Computed values

Within DFT-r2SCAN, SrCo₂H₆ [Pmma] is found to have a max. atomic moment of 1.39 Bohr magnetons, a spontaneous magnetization of 0.00 T, a magnitude of the spin polarisation P at the Fermi energy of 0.00 % and a FM stabilisation energy against the most favourable competing order of -11 meV per magnetic atom.
Y2IrO6 [P21/c] was studied in DFT-r2SCAN, where its max. atomic moment equals 1.14 Bohr magnetons, its spontaneous magnetization equals 0.00 T and its FM stabilisation energy against the most favourable competing order equals -30 meV per magnetic atom.
Fe4CoAl [P4/mmm] was studied in DFT-r2SCAN, where its max. atomic moment equals 2.91 Bohr magnetons, its spontaneous magnetization equals 1.97 T, its magnitude of the spin polarisation P at the Fermi energy equals 47 % and its FM stabilisation energy against the most favourable competing order equals 5 meV per magnetic atom.
Within r²SCAN+U, γ-sodium ferrite is found to have a max. atomic moment of 3.70 Bohr magnetons, a spontaneous magnetization of 0.00 T and a FM stabilisation energy against the most favourable competing order of -289 meV per magnetic atom. Experimentally, NaFeO2 (R-3m) has a saturation moment per atom of 1.25 μB (in a saturating field, pulsed-field magnetization to 25 T). Experimentally, NaFeO2 (β, Pna21) has an ordered moment of 4.2 μB (for Fe, 290 K).
MnRu₃Si₈ [P4/mmm] was studied in DFT-r2SCAN, where its max. atomic moment equals 0.82 Bohr magnetons, its spontaneous magnetization equals 0.03 T, its magnitude of the spin polarisation P at the Fermi energy equals 19 % and its FM stabilisation energy against the most favourable competing order equals 37 meV per magnetic atom.
Within DFT-r2SCAN, Ta₂FeB₂ [P4/mbm] is found to have a max. atomic moment of 2.19 Bohr magnetons, a spontaneous magnetization of 0.00 T, a magnitude of the spin polarisation P at the Fermi energy of 0.00 % and a FM stabilisation energy against the most favourable competing order of -52 meV per magnetic atom.
Within DFT-r2SCAN, Sr2Ti6O13 [C2/m] is found to have a max. atomic moment of 0.26 Bohr magnetons, a spontaneous magnetization of 0.00 T and a FM stabilisation energy against the most favourable competing order of -21 meV per magnetic atom.
Y₂FeAl₃ [R3̄m] was studied in DFT-r2SCAN, where its max. atomic moment equals 2.82 Bohr magnetons, its spontaneous magnetization equals 0.26 T, its magnitude of the spin polarisation P at the Fermi energy equals 3 % and its FM stabilisation energy against the most favourable competing order equals 4 meV per magnetic atom.
Nb₅Se₈ [C2/m] was studied in r²SCAN+rVV10, where its max. atomic moment equals 0.88 Bohr magnetons, its spontaneous magnetization equals 0.00 T, its magnitude of the spin polarisation P at the Fermi energy equals 0.00 % and its FM stabilisation energy against the most favourable competing order equals -75 meV per magnetic atom.
Fe₃Si (triiron silicide) [Fm3̄m] was studied in OFR2, where its max. atomic moment equals 2.53 Bohr magnetons, its spontaneous magnetization equals 1.36 T, its magnitude of the spin polarisation P at the Fermi energy equals 11 % and its FM stabilisation energy against the most favourable competing order equals 43 meV per magnetic atom. In experiments on Fe3Si (Fm-3m), the ordered moment is 1.2 μB (for Fe) and the saturation magnetisation is 1.24 T.
VMo₂O₆ [P4₂/mnm] was studied in DFT-HSE06, where its max. atomic moment equals 1.44 Bohr magnetons, its spontaneous magnetization equals 0.00 T and its FM stabilisation energy against the most favourable competing order equals -11 meV per magnetic atom.
Within DFT-r2SCAN, Fe2Co2Al [R-3m] is found to have a max. atomic moment of 2.84 Bohr magnetons, a spontaneous magnetization of 1.71 T, a magnitude of the spin polarisation P at the Fermi energy of 24 % and a FM stabilisation energy against the most favourable competing order of 178 meV per magnetic atom.
Ga₂VO₄ [Imma] was studied in r²SCAN+U, where its max. atomic moment equals 2.15 Bohr magnetons, its spontaneous magnetization equals 0.00 T, its magnitude of the spin polarisation P at the Fermi energy equals 0.00 % and its FM stabilisation energy against the most favourable competing order equals -119 meV per magnetic atom.
Ra₂Cu₂VF₁₂ [P1̄] was studied in r²SCAN+U (remark: the magnetic order is undecided), where its max. atomic moment equals 0.79 Bohr magnetons, its spontaneous magnetization equals 0.05 T and its FM stabilisation energy against the most favourable competing order equals -5 meV per magnetic atom.
L12 Mn3Ge [Pm-3m] was studied in DFT-r2SCAN, where its max. atomic moment equals 3.51 Bohr magnetons, its spontaneous magnetization equals 0.00 T, its magnitude of the spin polarisation P at the Fermi energy equals 0.00 % and its FM stabilisation energy against the most favourable competing order equals -115 meV per magnetic atom. Measurements on it find an ordered moment of 0.87 μB (powder, for Mn, saturation magnetisation per Mn). Measurements on Mn3Ge (D0_22, I4/mmm) find a saturation magnetisation of 0.09 T (298 K).
Co₅Al₆ [Immm] was studied in DFT-r2SCAN (remark: the magnetic order is undecided), where its max. atomic moment equals 0.52 Bohr magnetons, its spontaneous magnetization equals 0.00 T, its magnitude of the spin polarisation P at the Fermi energy equals 0.00 % and its FM stabilisation energy against the most favourable competing order equals -3 meV per magnetic atom.
Th2GeN2 [I4/mmm] was studied in DFT-r2SCAN (remark: the magnetic order is undecided), where its max. atomic moment equals 0.39 Bohr magnetons, its spontaneous magnetization equals 0.00 T, its magnitude of the spin polarisation P at the Fermi energy equals 0.00 % and its FM stabilisation energy against the most favourable competing order equals 0.0 meV per magnetic atom.
Within DFT-r2SCAN, VTcGa [I4mm] is found to have a max. atomic moment of 1.04 Bohr magnetons, a spontaneous magnetization of 0.00 T, a magnitude of the spin polarisation P at the Fermi energy of 0.00 % and a FM stabilisation energy against the most favourable competing order of -30 meV per magnetic atom.
TbMgCo₄ [F4̄3m] was studied in DFT-r2SCAN (remark: 4f moments left out), where its max. atomic moment equals 1.71 Bohr magnetons, its spontaneous magnetization equals 0.75 T, its magnitude of the spin polarisation P at the Fermi energy equals 65 % and its FM stabilisation energy against the most favourable competing order equals 61 meV per magnetic atom. When it is measured, the net moment is 0.467 μB/atom (nearly saturated at 9 T, at 10 K, by magnetometry, on a polycrystal).
CsCl-type MnNi was studied in DFT-r2SCAN, where its max. atomic moment equals 3.78 Bohr magnetons, its spontaneous magnetization equals 2.25 T, its magnitude of the spin polarisation P at the Fermi energy equals 39 % and its FM stabilisation energy against the most favourable competing order equals 139 meV per magnetic atom.
V₃Co₃Ga₂ [Pn3̄m] was studied in DFT-PBEsol, where its max. atomic moment equals 0.58 Bohr magnetons, its spontaneous magnetization equals 0.20 T, its magnitude of the spin polarisation P at the Fermi energy equals 1 % and its FM stabilisation energy against the most favourable competing order equals 16 meV per magnetic atom.
Within DFT-r2SCAN, MnFe₅Al₄ [Pmmm] is found to have a max. atomic moment of 3.49 Bohr magnetons, a spontaneous magnetization of 0.00 T and a magnitude of the spin polarisation P at the Fermi energy of 0.00 %.
Within r²SCAN+U, FeSbO2F2 [C2/c] is found to have a max. atomic moment of 4.03 Bohr magnetons, a spontaneous magnetization of 0.00 T and a FM stabilisation energy against the most favourable competing order of -72 meV per magnetic atom.
Within r²SCAN+U, SrV₄O₉ [P4/n] (remark: the magnetic order is undecided) is found to have a max. atomic moment of 0.70 Bohr magnetons, a spontaneous magnetization of 0.00 T and a FM stabilisation energy against the most favourable competing order of -3 meV per magnetic atom.